Calculated properties

1. titanium (Ti) [Fm-3m], +1.6% uniaxial strain along [110], other dimensions held: DFT-PBEsol calculated bandgap energy 0.00 eV; vs experimental value: unstrained Ti (hexagonal): band gap = 0 eV (a metal, no gap)
2. KScHf₂O₆ [Amm2], at 5 GPa: DFT-PBE calculated bandgap energy 3.45 eV
3. ordered Si₀.₁Ge₀.₉ [Imm2]: HSEsol calculated bandgap energy 0.55 eV
4. AlPb₂NbO₆ [I4mm], Amm2 order with 100% unlike pairs: DFT-HSE06 calculated bandgap energy 3.65 eV
5. titanium(IV) oxide (TiO₂) [P4₂/nmc], on the lattice of HfO2: DFT-HSE06 calculated bandgap energy 3.18 eV; vs experimental value: unstrained TiO2 (phase not stated): band gap = 3.0 eV (298 K)
6. TaWS₂Te₂ [P-6m2]: DFT-PBE calculated bandgap energy 0.00 eV
7. CrZnTe₂ [R-3m]: DFT-HSE06 (remark: not the ground state) calculated bandgap energy 0.00 eV
8. ordered Mg₀.₅Zn₀.₅O [Cm], +1.5% biaxial strain in the (001) plane: DFT (LDA) calculated bandgap energy 2.00 eV; vs experimental value: Mg0.5Zn0.5O (alloy): band gap = 4.5 eV (film)
9. ScGaIn₂O₆ [R3]: DFT-PBE calculated bandgap energy 2.42 eV
10. Sr2CrReO6 [Fm-3m], +1% biaxial strain in the (001) plane: DFT-PBE (remark: doubtful) calculated bandgap energy 0.00 eV; vs experimental value: Sr2CrReO6 (Fm-3m): band gap = 0.21 eV (film, optical absorption and electrical transport)
11. K₂CdF₂Cl₂ [I4/mmm]: PBE0@PBE calculated bandgap energy 5.65 eV
12. zincblende zinc telluride, +0.5% biaxial strain in the (001) plane: HSE06@PBE calculated bandgap energy 1.85 eV; vs experimental value: unstrained ZnTe (cubic, F-43m): band gap = 2.26 eV (300 K)